| Formula | Symmetry | Method | Volume [Å³ per atom] | experiment |
|---|---|---|---|---|
| KAuGeS3 | P21/c | r2SCAN+rVV10 | 24.8 | volume 25.17 Å³/atom (diffraction) |
| Cl6 Li2 Mn1 Zn1 | R3 | r2SCAN+U | 19.8 | - |
| O4 Pm1 Pu1 | R-3m | r2SCAN+U | 13.2 | - |
| Al1 Mg2 Ni2 | C2/c | r2SCAN | 15.2 | - |
| Rb2HAsO4·2H2O | P21/c | r2SCAN | 13.1 | volume 12.97 Å³/atom (100 K, diffraction) |
| F5 Rh1 Zn1 | C2/c | r2SCAN | 12.6 | - |
| Pt1 Rh2 Zr1 | P4/mmm | r2SCAN | 15.5 | - |
| MgCoIrAl | F-43m | r2SCAN | 13.5 | - |